First-principles data

NiAs-type PdSb, +4.5% (101̄0) biaxial strain by GGA-PBEsol → density of states N(E) averaged over approximately E_F ± 0.2 eV 0.478 states/eV per atom
Sb in Pm-3m by GGA-PBEsol → a-axis lattice constant 3.063 Å, crystallographic density D_x 7.033 g/cm^3, ⟨d_NN⟩ 3.063 Å, shortest Sb–neighbor distance in the first coordination shell 3.063 Å, maximum distance from Sb to its first-shell neighbors 3.063 Å; vs lab value: a = 3.16 Å (diffraction); Sb (R-3m): density = 6.69 g/cm³ (300 K)
Mg₇Ti in P6̄m2, +1.5% equibiaxial strain in (0001), other strain components zero by GGA-PBE → net magnetization 0.18 μ_B/atom
ZrTi₂TaVN₅ in Imm2 by GGA-PBE → density of states N(E) averaged over approximately E_F ± 0.2 eV 0.512 states/eV per atom, spin polarization near the Fermi level 17.41 %, maximum atom-resolved spin moment 1.070 μ_B
CdZnSi in P6̄m2, at p = 8 GPa by GGA-PBE → a-axis lattice constant 4.138 Å, lattice parameter c 10.52 Å, crystallographic density D_x 6.576 g/cm^3, ⟨d_NN⟩ 2.559 Å, shortest Si–neighbor distance in the first coordination shell 2.389 Å, ΔV/V -10.82 %
NiPtAl5 in R3m by r²SCAN (remark: doubtful: it includes the strain energy of another functional's geometry) → enthalpy of formation -0.35 eV atom⁻¹
SnSi3CGe3 in Cm by PET-MAD-S 1.6 (machine-learned potential) → enthalpy of formation 0.24 eV atom⁻¹
Co3Ni2Si10 in C2/m, -1% uniaxial strain along [001] by r²SCAN → density of states N(E) averaged over approximately E_F ± 0.4 eV 0.194 states/eV per atom, energy difference ΔE with respect to the unstrained lattice 1.272 meV atom⁻¹, σ (uniaxial, tension positive) -3.176 GPa
TaNbAsP in Imm2, +3% (010) biaxial strain by GGA-PBEsol → maximum distance from P to its first-shell neighbors 2.563 Å, strain component in the direction normal to (010) -2.709 %
beta-tin Si in I4₁/amd, -1.2% axial strain in the [110] direction by GGA-PBEsol (remark: without LO-TO splitting) → ω_max(Γ) 353 cm^-1; vs lab value: unstrained Si (diamond cubic, Fd-3m): highest zone-centre phonon = 520 cm⁻¹ (single crystal, micro-Raman)
wurtzite MgTe, at p = 1 GPa by HSE06@PBE → calculated minimum direct band gap 3.421 eV; vs lab value: MgTe (β, wurtzite, P63mc) at ambient pressure: band gap = 3.49 eV (direct)
CaCu5-type LaNi₅, +1% equibiaxial strain in (0001), other strain components zero by CHGNet 0.3.0 (machine-learned potential) → energy difference ΔE with respect to the unstrained lattice 2.888 meV atom⁻¹, ⟨σ_∥⟩ (tension positive) 3.053 GPa
Ba₃SnO₄, isolated sheet, uniaxial ε = +2% along the shortest lattice translation by PW91 (remark: doubtful) → electron affinity χ 2.47 eV
Cu₂SnGeO₄ in Cm by rev-vdW-DF2 → enthalpy of formation -0.90 eV atom⁻¹
Ti₅C₂N₃ in R3̄m, -1% (0001) biaxial strain by GGA-PBEsol → strain component in the direction normal to (0001) 0.588 %
Fe₂PtNi in P2/m by LDA → mean atomic volume 11.8 A^3/atom
SrMnOTe in Cmcm by GGA-PBEsol → mean atomic volume 22.4 A^3/atom
MnFe₂Ni₉ in P3̄m1, +3% axial strain in the [112̄0] direction by GGA-PBEsol → density of states N(E) averaged over approximately E_F ± 0.4 eV 0.835 states/eV per atom, spin polarization near the Fermi level -34.68 %, maximum atom-resolved spin moment 3.111 μ_B, energy difference ΔE with respect to the unstrained lattice 7.687 meV atom⁻¹, σ (uniaxial, tension positive) 7.206 GPa
HfSnSi₂O₈ in I4̄m2, -0.5% (001) biaxial strain by GGA-PBEsol → mean atomic volume 10.6 A^3/atom
Zn₃CdS₂SeTe in Cm, +1% (001) biaxial strain by Stillinger-Weber (force field) → energy difference ΔE with respect to the unstrained lattice 1.964 meV atom⁻¹, ⟨σ_∥⟩ (tension positive) 1.314 GPa
NbTi₅C₂N₂ in C2, +1% (001) biaxial strain by r²SCAN → mean atomic volume 11.9 A^3/atom
GaScN2 in P-4m2, on the lattice of GaAlN2 by GGA-PBEsol → calculated minimum direct band gap 3.251 eV
WSeTe in P3̄m1, 0% unlike-species pairs, P3̄m1 ordering by MACE-MPA-0 (machine-learned potential) (remark: doubtful: it includes the strain energy of another functional's geometry) → enthalpy of formation -0.30 eV atom⁻¹
Ge₃Si₃N₈ in Pm, -1% axial strain in the [001] direction by GGA-PBE → harmonic mean of the directional hole effective masses 1.281 m_0, energy difference ΔE with respect to the unstrained lattice 0.926 meV atom⁻¹, σ (uniaxial, tension positive) -2.425 GPa
HgF₂ in Fm3̄m, at p = 10 GPa by PBE+D3(BJ) → calculated minimum direct band gap 0.814 eV
NbSiAs in P4/nmm by GGA-PBE → lowest optical phonon frequency at Γ (imaginary shown as negative) 103.1 cm^-1
TiNb₂TaC₄ in P2/m, +3.6% axial strain in the [010] direction by r²SCAN → maximum distance from Ti to its first-shell neighbors 2.236 Å, avg. transverse strain ε_T -0.798 %
W₂SSe₃ in P3m1 by PBE+D3(BJ) → mean atomic volume 19.2 A^3/atom
InGaS₂ in P6̄m2 by LDA → harmonic mean of the directional hole effective masses 0.293 m_0
PbSi₅Ge₆ in Cm by r²SCAN → crystallographic density D_x 4.774 g/cm^3, ⟨d_NN⟩ 2.417 Å, a-axis lattice constant 17.49 Å, b 3.998 Å, lattice parameter c 8.006 Å, angle β between the conventional lattice vectors a and c 103.3 degrees
BaBrI in F-43m by HSE06@PBE → calculated minimum direct band gap 5.115 eV; vs lab value: BaBrI (Pnma): band gap = 5.58 eV (measured exciton peak)
RbCuScN₂ in P4̄m2 by GGA-PBE → net magnetization 0.12 μ_B/atom